* β-HgS, uniaxial strain ∥ [001]: +0.5%: optPBE-vdW volume 27.5 Å³/atom; vs expt.: unstrained HgS (F-43m): volume = 25.05 Å³/atom (diffraction)
* ordered InSb$_{0.75}$As$_{0.25}$ in Pm-3m: r²SCAN volume 27.0 Å³/atom
* Sn4Ge3Si3 in R3m: GFN1-xTB (tight binding) volume 26.9 Å³/atom
* ScCuSn in P63mc: HSE volume 19.2 Å³/atom
* H$_2$HfSe in R3m, -1.5% isotropic strain within the (0001) plane: r²SCAN volume 11.7 Å³/atom
* ordered Ag$_2$PtIn$_{0.5}$Al$_{0.5}$ in P-6m2: PET-OMAD-S (machine-learned potential) volume 17.7 Å³/atom
* AgKMgSSe in P-1: SOGGA volume 25.3 Å³/atom
* Ca$_2$Cu$_2$Ga in C2/m: HSE12s volume 21.6 Å³/atom
* AlAs in P4$_2$/mnm: SCAN+rVV10 volume 23.8 Å³/atom; vs expt.: AlAs (F-43m): volume = 22.67 Å³/atom (diffraction)
* GeInSb in R-3m: LDA volume 30.3 Å³/atom
* BaN$_2$Sn in P4/nmm: GGA-PBEsol volume 17.6 Å³/atom
* FrK2TaO4 in I-42m: MS1 volume 22.7 Å³/atom